DFT results

Task: estimate the r²SCAN result for tetragonal Sc$_3$RhCo$_2$ (I4/mmm, No. 139) (at 3 GPa).
Answer: average DOS within approximately ±0.4 eV of the Fermi level 0.419 states/eV per atom, degree of spin polarisation around E$_F$ 7.75 % and largest atomic spin magnetic moment 1.174 μB

Task: estimate the LDA+U result for monoclinic C$_4$MnNTe$_5$ (C2/c, No. 15).
Answer: average DOS within approximately ±0.4 eV of the Fermi level 0.434 states/eV per atom, degree of spin polarisation around E$_F$ 11.64 % and largest atomic spin magnetic moment 2.391 μB

Q: What does GGA-PBEsol give for low-temperature orthorhombic La$_2$NiO$_4$?
A: The average DOS within approximately ±0.4 eV of the Fermi level is 0.269 states/eV per atom, the degree of spin polarisation around E$_F$ is -42.55 % and the largest atomic spin magnetic moment is 0.430 μB.
When it is measured, the ordered moment is 1.7 μB (for Ni, roughly, by neutron diffraction).

Q: What does SOGGA give for monoclinic TaMo$_2$PtSe$_8$ (P2/m, No. 10)?
A: The average DOS within approximately ±0.4 eV of the Fermi level is 0.597 states/eV per atom.